Simulation summary

crystal; symmetry; system; theory; cell volume per atom [Å3/atom]; measured
Ca2Au2PSb; P3m1; at 4 GPa; WC; 20.8; -
ordered GaP0.2As0.8; I-4; -; HISS; 21.9; -
CaMg5Se6; C2/m; -0.5% biaxial strain in the (100) plane; DFT-r2SCAN; 21.3; -
GeSe2O6; P21/c; +1% biaxial strain in the (100) plane; DFT-PBEsol; 14.2; -
Zr2TiMoN4; I4/mmm; -; SevenNet-0 (machine-learned potential); 11.2; -
InBiSnS; R3m; -; DFT-PBEsol; 31.2; -
Mo2PtCu; Pmm2; -; BEEF-vdW; 14.9; -
MgZn3S2Te2; R3m; -; DFT (LDA); 23.9; -
VTa3CN3; P3m1; -; DFT-r2SCAN; 10.4; -
L12 TiPt3; Pm-3m; -; DFT-PBEsol; 14.8; volume 14.80 Å³/atom (diffraction)
Mo2P3; P-6m2; -; DFT (LDA); 15.0; -
Sn3Se4Te2; P3m1; at 2 GPa; HSE06+D3(BJ); 25.2; -
AuGeBi; P3m1; -; WC; 23.5; -
NaCd2GaS4; I-42m; -; DFT-PBEsol; 23.8; -
Na2PdH6; Fm-3m; -; r2SCAN+D3(BJ); 10.2; -
CsLiSO4; F-43m; -; DFT-r2SCAN; 17.0; CsLiSO4 (Pnma): volume 16.19 Å³/atom (diffraction)